Computed values

With PET-OMAD-S+D3(BJ) (machine-learned potential), we obtain for monoclinic SiGe3O8 in C2/m a V/N of 9 A^3/atom.

Calculations on tetragonal sodium octafluoroprotactinate(V) (Na3PaF8) in I4/mmm (+2.4% strain along [001], no Poisson relaxation) with PBEsol yield a static dielectric constant ε_0 of 7.

With SCAN, we obtain for Bi in Fm-3m a V/N of 31 A^3/atom. In experiments on Bi (R-3m), the volume is 34.99 Å³/atom (4 K, diffraction).

Calculations on tetragonal calcium titanate (CaTiO3) in P4mm (keeping the PbTiO3 lattice) with PBE yield a lowest zone-center optical phonon frequency (negative if imaginary) of 104.8 cm⁻¹.

With LDA, we obtain for tetragonal CaSrZr2O6 in P4/mmm a formation energy per atom of -3.7 eV per atom.

With MACE-MPA-0 (machine-learned potential), we obtain for monoclinic Zr3Ti2N5 in C2/m (sheared by +2.25% between the [001] and [010] axes) a total energy per atom referenced to zero strain of 2.446 meV/atom and a shear stress of 3.104 GPa.

Calculations on orthorhombic HfZr3O8 in C222 ((001)-plane biaxial strain: +0.75%) with PBE yield a V/N of 15 A^3/atom.

Calculations on 2H delafossite AuAlO2 ((0001)-plane biaxial strain: +1%) with HSE06@PBE yield a theoretical band gap E_g of 1.6 eV.